Formula, Symmetry, System, Method, Remark, Calculated smallest direct gap [eV], experiment
Sr₂ZnNAs, "P2₁/m, monoclinic", keeping the Ba₂ZnNAs lattice, GGA-PBEsol, -, 0.331, -
AgLaTiO₄, "P4/nmm, tetragonal", -, CAM-B3LYP, -, 5.860, -
TiAuGa, F-43m, "-3.6% biaxial strain in the (001) plane, other dimensions held", HSE, -, 1.339, -
silver lanthanum double molybdate, "I4̄, tetragonal", -, HSE, -, 4.067, -
GeBiTe2Se, C2, "+1% biaxial strain in the (001) plane, other dimensions held", DD-r2SCANH, -, 0.816, -
CsKHgTe, "F4̄3m, cubic", -, HSE, -, 2.649, -
GaAl₅P₅Sb, "P3m1, trigonal", keeping the GaAl₅As₅Sb lattice, HSE, -, 0.623, -
ordered Sn₀.₅Ge₀.₅O₂, "I4̄m2, tetragonal", +1% isotropic strain within the (001) plane, r2SCAN0, -, 4.883, -
ordered Sc₀.₂Ga₀.₈N, "I4/m, tetragonal", -, DFT-LDA, -, 1.862, -
Cs₂Sr₂BiAs, "P4mm, tetragonal", -, GGA-PBEsol, -, 0.896, -
ordered In₀.₅Al₀.₅P₀.₂₅Sb₀.₇₅, "P4̄m2, tetragonal", -, GW (G0W0@r2SCAN), -, 1.127, -
ScInGaN₃, "P3m1, trigonal", -, LDA (VWN), -, 1.689, -
Zn2Ga2O5, R3m, "+3% biaxial strain in the (10-10) plane, other dimensions held", AM05, -, 0.978, -
tetragonal PbTiO3, P4mm, -1.2% uniaxial strain along [100], AM05, -, 2.351, -
Ge3Si, P-4m2, at 2 GPa, GGA-PBEsol, -, 0.544, -
zinc-blende Si₀.₅Ge₀.₅, -, pressurized to 6 GPa, HSE, -, 3.312, -
Mg2SSe, P-4m2, -, DFT-LDA, -, 2.741, -
Al₆PSb₅, "Pmm2, orthorhombic", -, HSE, -, 1.300, -
ordered Ta₀.₅Nb₀.₅As₂, "Cm, monoclinic", -, HISS+SOC, doubtful: the gap is so narrow that the bands may be crossed or inverted, 0.379, -
RbMgZnBO₃Br₂, "R3, rhombohedral", -, HSE, -, 5.529, -
GaAl₂As₃, "I4̄m2, tetragonal", pressurized to 3 GPa, B1WC, -, 2.209, -
Cu₂ZnSiS₃Te, "Cm, monoclinic", -, GGA-PBEsol, -, 0.805, -
CsRbTe, "P4/nmm, tetragonal", -, GGA-PBEsol, -, 1.897, -
tetragonal germanium(IV) sulfide, "I4̄2d, tetragonal", -, optB88-vdW, -, 2.348, -
lithium niobate-type magnesium metatitanate, -, -, GGA-PBEsol, -, 3.652, MgTiO3 (R-3): band gap 3.7 eV (298 K)
CaZn2N2, P-3m1, -, HSE, -, 1.850, "band gap 1.9 eV (crystalline CaZn2N2, powder, 300 K, optical absorption)"
GaAl3N4, C2/m, at 8 GPa, r²SCAN, -, 4.491, "Al0.75Ga0.25N (alloy, wurtzite, P63mc): band gap 5.25 eV (film, 300 K, deep-UV photoluminescence)"
PbTiF₆, "Fm3̄m, cubic", keeping the CaTiF₆ lattice, HSE, -, 4.465, -
BAl₂P₂As, "P3m1, trigonal", -, GGA-PBEsol, -, 0.533, -
lanthanum tungsten nitride, "Pmc2₁, orthorhombic", -, rev-vdW-DF2, -, 1.084, LaWN3 (R3c): smallest direct gap 2.2 eV (powder)
thallous fluoride, "P4/nmm, tetragonal", pressurized to 0.5 GPa, DD-PBE0+SOC, -, 4.106, -
CO2, P42/mnm, at 2 GPa, r2SCAN+D3(BJ), -, 7.990, -